Simulation summary

Task: estimate the r²SCAN result for neutral antisite calcium on the platinum sublattice (5-fold site) in Ca2Pt3CuAl4 [P-4m2] (30-atom cell, chemical potentials of the pure elements).
Answer: E_form 4.39 eV

Q: What does MACE-MPA-0 (machine-learned potential) give for the (001) surface plane of BaNCOI [Pnma] (5.9 Å thick film)?
A: The E_surf is 0.17 J/m^2.

Task: estimate the GGA-PBEsol result for an iodine-on-tellurium substitution in AuSbTe2 [Cmmm] (substituted fraction x = 1/16).
Answer: DOS near EF (about ±0.4 eV) 0.468 states/eV per atom

Task: estimate the r²SCAN result for CuAl2-type Fe2B.
Answer: DOS near EF (about ±0.4 eV) 0.462 states/eV per atom, degree of spin polarisation around EF -44.36 % and maximum atom-resolved spin moment 2.496 μB
In the lab, Fe2B (I4/mcm) shows an ordered moment of 1.9 μB (tetragonal CuAl2-type, for Fe).

Q: What does GGA-PBEsol give for the (110) surface plane of Rh5NiAl4 [P4/mmm] (4.2 Å thick film)?
A: The E_surf is 2.22 J/m^2.

Task: estimate the GGA-PBEsol result for neutral antisite bismuth on the vanadium sublattice in V2Pd9Bi [P4/mmm] (24-site supercell).
Answer: mean outward relaxation of the nearest neighbours around the defect 0.073 angstrom and maximum host-atom displacement Δr_max 0.123 angstrom

Q: What does GGA-PBEsol give for the (100) surface plane of Ti3GaAl2 [C2/m] (8.4 Å thick film)?
A: The E_surf is 2.28 J/m^2.

Task: estimate the HSE result for the (10-10) surface plane of TaMoFe4 [P-3m1] (4.0 Å thick film) (remark: doubtful).
Answer: work function Φ 4.10 eV

Task: estimate the MS0 result for the (100) surface plane of BaPtPdIn2 [P4/nmm] (7.1 Å thick film) (remark: doubtful: it includes the strain energy of another functional's geometry).
Answer: E_surf 0.78 J/m^2

Task: estimate the HSE result for Pt10NiPd [Cm] (remark: doubtful).
Answer: V/N 15.1 A^3/atom

Q: What does r²SCAN give for neutral antisite aluminum on the iron sublattice in FeAl2 [Fd-3m] (24-site supercell)?
A: The mean outward relaxation of the nearest neighbours around the defect is 0.072 angstrom and the maximum host-atom displacement Δr_max is 0.157 angstrom.

Task: estimate the HISS result for the (100) surface plane of CdHg4SeTe4 [Imm2] (9.1 Å thick film).
Answer: computed smallest valence-to-conduction band gap at the same k-point 1.478 eV